orthorhombic HfO₂(001) slab (No. 61), 15.1 Å film by DFT (PBE) => ionization potential (IP) 7.17 eV
monoclinic Ga₂O₃(100) slab, 6.0 Å film by HSE06@PBE => ionization potential (IP) 8.39 eV
α-AlLiO₂(112̄0) slab, 8.5 Å film by HSE06@PBE => ionization potential (IP) 7.22 eV
rhombohedral BiI₃ (No. 148), nanosheet, 2 layers by rev-vdW-DF2 => ionization potential (IP) 6.53 eV; vs observed: BiI3 (R-3): ionisation energy 6.3 eV (film, ultraviolet photoelectron spectroscopy)
trigonal CuP₃Si₂(112̄0) slab (No. 156), 3.8 Å film by DFT (PBE) => ionization potential (IP) 5.35 eV
brookite (O₂Ti), (010) face, 13.8 Å film by AM05 => ionization potential (IP) 7.69 eV; vs observed: O2Ti (phase not stated): ionisation energy 7.3 eV
Sc2InN3 (P-3m1), (10-10) surface, 8.5 Å film by r2SCAN meta-GGA => ionization potential (IP) 3.76 eV
HfSSe, nanosheet by HSE03 => ionization potential (IP) 6.25 eV
tetragonal H₂KNa(110) slab (No. 123), 10.3 Å film by rSCAN => ionization potential (IP) 4.01 eV
rutile GeO₂(001) slab, 4.3 Å film by r2SCAN meta-GGA => ionization potential (IP) 7.22 eV
Ga3PAs2 (P63mc), (10-10) surface, 3.4 Å film by RPBE => ionization potential (IP) 5.06 eV
rhombohedral HgMgSeTe(112̄0) slab (No. 160), 8.9 Å film by WC => ionization potential (IP) 5.51 eV
In2AlSb3 (P3m1), (11-20) surface, 9.1 Å film by DFT (PBEsol) => ionization potential (IP) 4.70 eV
rocksalt ClNa(110) slab (No. 225), 11.9 Å film by revPBE => ionization potential (IP) 6.17 eV; vs observed: ClNa (Fm-3m): ionisation energy 9 eV
beta-Cu₂O₇P₂(110) slab (No. 12), 5.2 Å film by DFT (PBE) => ionization potential (IP) 7.00 eV
monoclinic GeSi(010) slab (No. 8), 3.9 Å film, hydrogen-capped by DFT (PBE) => ionization potential (IP) 4.99 eV
CuPt-ordered AlInP₂(112̄0) slab (No. 160), 10.0 Å film by HSE03 => ionization potential (IP) 5.77 eV
ClK, (110)-oriented film, about 11 Å thick, with Na for the outermost K by DFT (PBE) => ionization potential (IP) 6.32 eV
periclase (MgO), (001) face, 6.3 Å film by HSE06@PBE => ionization potential (IP) 6.50 eV; vs observed: MgO (Fm-3m): ionisation energy 9.1 eV (UPS)
scheelite-type AgO₄Re(001) slab, 5.8 Å film by PW91 => ionization potential (IP) 7.45 eV
orthorhombic Al₂GaP₃(010) slab (No. 44), 5.8 Å film by DFT (PBE) => ionization potential (IP) 5.55 eV
rhombohedral Al₂C₃Ga₂(112̄0) slab (No. 166), 6.7 Å film by DFT (PBE) => ionization potential (IP) 4.76 eV
BaMg₂N₂, (110)-oriented film, about 11 Å thick (on the ordered crystal's own axes), with Sr for the outermost Ba by HSE06 hybrid DFT => ionization potential (IP) 3.46 eV
2H-MoTe₂, nanosheet, 3 layers by rev-vdW-DF2 => ionization potential (IP) 4.95 eV; vs observed: MoTe2 (P63/mmc): ionisation energy 4.9 eV ((0001) face, photoemission)